Simulation summary

When Ga4TeSe3 (No. 156) is calculated with PET-OMat-S+D3(BJ) (machine-learned potential) (remark: without LO-TO splitting), the ω_max(Γ) is 293 cm-1.

When orthorhombic InS (No. 58) is calculated with PBEsol (remark: without LO-TO splitting), the ω_max(Γ) is 318 cm-1. Experiment gives it a highest zone-centre phonon of 317.6 cm⁻¹ (single crystal, 300 K, Raman scattering).

When Zn2PI (No. 187) (at 0.5 GPa) is calculated with PET-OMat-S (machine-learned potential) (remark: without LO-TO splitting), the ω_max(Γ) is 210 cm-1.

When Sr2H2ClBr (No. 99) (at 4 GPa) is calculated with PBEsol (remark: without LO-TO splitting), the ω_max(Γ) is 999 cm-1.

When zinc-blende AlP (F-43m) (at 3 GPa) is calculated with RPBE+D3 (remark: without LO-TO splitting), the ω_max(Γ) is 452 cm-1. In experiments on AlP (zincblende, F-43m) at ambient pressure, the zone-centre TO phonon is 439.4 cm⁻¹ (single crystal).

We ran PBE+D3(BJ) on In2SeS (No. 160) (remark: without LO-TO splitting) and found that its ω_max(Γ) is 262 cm-1.

When Na2PdI6 (I4/mmm) is calculated with PET-OMat-S (machine-learned potential) (remark: without LO-TO splitting), the ω_max(Γ) is 208 cm-1.

We ran MACE-MPA-0 (machine-learned potential) on the Co-Ag-Cu compound Co5AgCu2 (No. 6) (remark: without LO-TO splitting) and found that its ω_max(Γ) is 260 cm-1.